In2O2ClBr (Pmm2), strained +1.5% in shear between [100] and [001] by PBE0@PBE → calculated minimum direct band gap 3.999 eV
B3 magnesium selenide by GW (G0W0@PBE) → calculated minimum direct band gap 4.059 eV; vs measured: band gap 4.05 eV (zinc blende, 300 K)
HfGe2SiO8 (P3), -1.2% (0001) biaxial strain by PBE → calculated minimum direct band gap 3.671 eV
RbKTe3 (Cmc2_1) by HSE06@PBE → calculated minimum direct band gap 1.183 eV
sodium selenite (Na2SeO3) (P321), +2.25% (0001) biaxial strain by HSE06@PBE → calculated minimum direct band gap 5.698 eV
ZrS2 (P21/c), +1.5% uniaxial strain along [001], other dimensions held by GFN1-xTB (tight binding) → calculated minimum direct band gap 0.731 eV
Lu2InGaO6 (P-3m1), in the Sc2InGaO6 lattice by HSE06 → calculated minimum direct band gap 3.486 eV
In2Ga3Al3N8 (Pm), Pm-type order, 60% pairs of dissimilar atoms by LDA → calculated minimum direct band gap 1.125 eV
InGaAl3P5 (Imm2), +1.2% (010) biaxial strain by PBE → calculated minimum direct band gap 1.371 eV
K2AuAs (Cmcm) by HSE06@PBE → calculated minimum direct band gap 1.577 eV
Ga2AlSb3 (P6_3mc) by LDA → calculated minimum direct band gap 0.149 eV
bismuth antimonate (BiSbO4) (Cmmm), +1.6% (001) biaxial strain, out-of-plane dimension fixed by HSE06@PBE → calculated minimum direct band gap 2.896 eV
Ti4PdPt3Si4 (P-43m) by PBE0 → calculated minimum direct band gap 2.288 eV
wurtzite aluminum arsenide (P6_3mc) by PBEsol+D3 → calculated minimum direct band gap 1.882 eV; vs measured: AlAs (zincblende, F-43m): smallest direct gap 3.02 eV (300 K, earlier measurement quoted from literature)
GaAlN2 (P3m1), +2% biaxial strain in the (0001) plane by GW (G0W0@PBE) → calculated minimum direct band gap 3.702 eV
InGaAl2P4 (P-42m), -1.2% uniaxial strain parallel to [001] by HSE06@PBE → calculated minimum direct band gap 2.366 eV
ordered Mg0.5Zn0.5O (R-3m), -3% uniaxial deformation along [0001], cell otherwise fixed by revPBE → calculated minimum direct band gap 3.324 eV; vs measured: Mg0.5Zn0.5O (alloy, P63mc): band gap 4.5 eV (film)
SrPdF4 (I4/mcm), in the BaPdF4 lattice by PBEsol → calculated minimum direct band gap 1.031 eV
rubidium hexafluoroarsenate (RbAsF6) (R-3), under 3 GPa by HSE06@PBE → calculated minimum direct band gap 7.573 eV
BaCd2P2 (P-3m1), -2.4% (0001) biaxial strain by GW (G0W0@PBE) → calculated minimum direct band gap 1.172 eV; vs measured: unstrained BaCd2P2 (P-3m1): band gap 1.46 eV (powder, photoluminescence)
gallium nitride (GaN), 2D slab by HSE06@PBE → calculated minimum direct band gap 3.725 eV
rutile titanium dioxide, -2% (001) biaxial strain by GW (G0W0@PBE) → calculated minimum direct band gap 3.272 eV; vs measured: unstrained TiO2 (rutile, P42/mnm): smallest direct gap 3.2 eV
CdI2-type hafnium diselenide by HSE06 → calculated minimum direct band gap 2.149 eV; vs measured: smallest direct gap 2.02 eV (1T, reflectivity)
HfZr2S6, 2D slab, uniaxially strained in-plane by +1.5%, normal to a shortest lattice vector by WC → calculated minimum direct band gap 1.154 eV